Calculated properties

At the GGA-PBE level, a neutral Al vacancy (6-fold site) in InGaAl2O6 (Cm) (30-atom cell) shows a net spin moment of the cell of 3 μB and a largest spin moment on one atom of 0.537 μB.
At the HSE level, a neutral Li-on-Nb antisite in KLi4NbO5 (P-1) (44-atom cell) shows a calculated widest gap near the Fermi level of 2.654 eV, a calculated gap between filled and empty levels of 1.334 eV, a net spin moment of the cell of 4 μB and a largest spin moment on one atom of 0.760 μB.
According to PBEsol+D3(BJ), a (110)-oriented surface of zinc-blende indium(III) phosphide (8.3 Å thick) (remark: doubtful: it includes the strain energy of another functional's geometry) has a surface energy of 0.9 J/m². When it is measured, the surface energy is 0.86 J/m² ((110) face, fracture surface energy).
According to GGA-PBEsol, a neutral lithium interstitial defect in rock-salt nickel monoxide (O-rich environment, 32 atoms per supercell) (remark: doubtful: the cells may be in different spin or electronic states, so their differences needn't come from the stated change) has a formation energy of -0.5 eV.
According to DFT-LDA, a (11-20)-oriented surface of In2PAs (R3m) (8.6 Å thick) has an electron affinity of 4.2 eV.
At the TPSS level, Sn3GeO4 (I4mm) shows a calculated band gap of 0.4 eV.
At the r²SCAN level, WTiO4 (Pmma) shows a density of states within about 0.4 eV of the Fermi level of 0.341 states/eV per atom.
According to GGA-PBEsol, tellurium at the iodine position (11-fold site) in Fe2P-type barium diiodide (8.33% Te doping) (remark: doubtful) has a largest spin moment on one atom of 0.588 μB.
At the PW91 level, Fe6Co4NiPt (C2/m) (remark: doubtful: it includes the strain energy of another functional's geometry) shows a formation energy of -0.1 eV per atom.
According to r²SCAN, a (111)-oriented surface of L12 Fe3Pd (Pm-3m) (6.5 Å thick) has a magnetic moment of 2.3 μB per atom.
According to DFT-LDA, half-Heusler lithium zinc phosphide has a lattice constant a of 5.594 Å, a density of 3.918 g/cm³, a mean distance to the nearest neighbour of 2.422 Å and a mean distance from P to its 8 nearest neighbours of 2.422 Å. In the lab, LiZnP (F-43m) shows a = 5.779 Å (experimental value quoted from Pearson's Handbook).
According to GGA-PBEsol, a (110)-oriented surface of Sc4AlN5 (I4/mmm) (8.8 Å thick) has a calculated smallest direct gap of 0.309 eV.
At the HSE06@PBE level, a 2D slab of SbAsO4 (P21/m) (2-layer-thick film) shows a calculated smallest direct gap of 4.813 eV.
According to HSE06@PBE, a (001)-oriented surface of monoclinic zirconium oxide (P21/c) (10.4 Å thick) has a calculated band gap of 5.5 eV. In experiments on bulk ZrO2 (P21/c), the band gap is 5.5 eV.
According to GGA-PBE, a (010)-oriented surface of marcasite-type iron diselenide (Pnnm) (14.5 Å thick) (remark: doubtful) has a surface energy of 0.9 J/m².
At the CHGNet 0.3.0 (machine-learned potential) level, the (001) surface of Ca2VN3 (C2/c) (11.5 Å film) shows a surface energy of 0.6 J/m².
According to GGA-PBEsol, a (110)-oriented surface of chalcopyrite copper indium ditelluride (8.7 Å thick) has a mean distance to the nearest neighbour of 2.584 Å, a distance between the film's outermost nuclei of 7.076 Å and a shortest distance between two atoms of 2.489 Å.
At the GGA-PBEsol level, a (111)-oriented surface of blue gold (AuIn2) (3.8 Å thick) shows a mean distance to the nearest neighbour of 2.782 Å, a distance between the film's outermost nuclei of 1.571 Å and a shortest distance between two atoms of 2.782 Å.
At the GGA-PBEsol level, a (0001)-oriented surface of Au2Cu (P-3m1) (6.6 Å thick) shows a mean distance to the nearest neighbour of 2.647 Å, a distance between the film's outermost nuclei of 4.170 Å and a shortest distance between two atoms of 2.647 Å.
According to vdW-DF, the (110) surface of zinc-blende GaN (F-43m) (6.4 Å film) has a calculated band gap of 1.6 eV. As measured, bulk GaN (sphalerite, F-43m) has a band gap of 3.27 eV.
According to GGA-PBEsol, CdZn4SSe4 (Imm2) has a formation energy of -0.7 eV per atom.
At the EAM (force field) level, a (11-20)-oriented surface of NiFe (P-6m2) (5.0 Å thick) shows a surface energy of 1.8 J/m².
According to GGA-PBE, Hf2ZrCN2 (P-3m1) has a formation energy of -1.5 eV per atom.
According to GGA-PBEsol, a (001)-oriented surface of BeHg2Zn (P21) (18.8 Å thick) has a work function of 4.6 eV.